DFT results

Crystal, Symmetry, System, Method, Remark, Result, measured
D023 HfAl₃, "I4/mmm, #139", "substitutional molybdenum impurity at the hafnium site (Mo(Hf)), 1 in 10", r2SCAN, -, DOS within ~0.4 eV of EF 0.291 states/eV per atom, -
(010) VWGe₂Si₂ surface, "Cmmm, #65", 8.0 Å film, PBE, -, surface energy per unit area 1.6 J/m², -
β-Ge₃N₄, "P6₃/m, #176", "substitutional bismuth impurity at the germanium site (Bi(Ge)), 1 in 12", LAK, "doubtful: the moment doesn't fit the electron count, so bands are partly filled on this k-mesh", total magnetization of the cell 0.500 μ_B; maximum spin magnetic moment on a single atom 0.103 μ_B, -
α-Ti, -, "scandium at a substitutional site (Sc(Ti)), 1 in 36", PBE, -, unit-cell parameter a 2.949 angstrom; c 4.663 angstrom; average of the 12 shortest interatomic distances from the doping site 2.959 angstrom; relative change in volume per atom 0.857 %, -
(101̄0) Mo₃TlTe₃ surface, "P6₃/m, #176", 8.4 Å film, PBE, -, computed band gap 0.0 eV, -
Ba₃Al₂Si₂, -, "(010) thin film, about 10 Å thick, with Ca for the outermost Ba", PBE, -, DOS within ~0.2 eV of EF 0.641 states/eV per atom, -
TaWS₂Se₂, "P3m1, #156", "substitutional antimony impurity at the selenium site (Sb(Se)) (next to 3 Ta), 12.5% Sb", PBE+D3(BJ), -, DOS within ~0.4 eV of EF 0.304 states/eV per atom, -
HfZrS₄, -, "substitutional tantalum impurity at the hafnium site (Ta(Hf)) in a sheet, 16.7% Ta", PBEsol, -, E_vac − EF 5.3 eV, -
ZrSi2N4, P21/m, -, PBEsol, -, Zr–neighbour distance averaged over the 4 closest atoms 2.054 angstrom, -
Ti2AuCu, P4mm, "(110) surface, 9.0 Å film", PET-OMAD-S (machine-learned potential), -, surface energy per unit area 1.8 J/m², -
L12 FeNi₃, "Pm3̄m, #221", -, r2SCAN, -, magnetic moment per atom 1.3 Bohr magnetons per atom, saturation moment per atom 1.183 μB (magnetic induction)
AlIn5PAs5, Pm, -, PBEsol, -, ΔEf -0.2 eV per atom, -
Zr₂CO, "P4/mmm, #123", -, r2SCAN, -, unit-cell parameter a 3.287 angstrom; c 4.632 angstrom, -
CaY₂Te₂Se₂, "P2/m, #10", -, r2SCAN, doubtful: it includes the strain energy of another functional's geometry, ΔEf -2.0 eV per atom, -
TiSnS4, P2/m, "sheet, 3 layers", PBE+D3(BJ), -, mean nearest-neighbour distance 2.465 angstrom; thickness t measured between outermost atomic centres 14.21 angstrom; mean interlayer d-spacing 5.643 angstrom, -
MoSTe, "P3̄m1, #164", "substitutional bromine impurity at the sulfur site (Br(S)), 1 in 8", HSEsol, "doubtful: the step to a band edge, which was taken from another method's bands, may not hold here", computed HOMO-LUMO gap 0.000 eV, -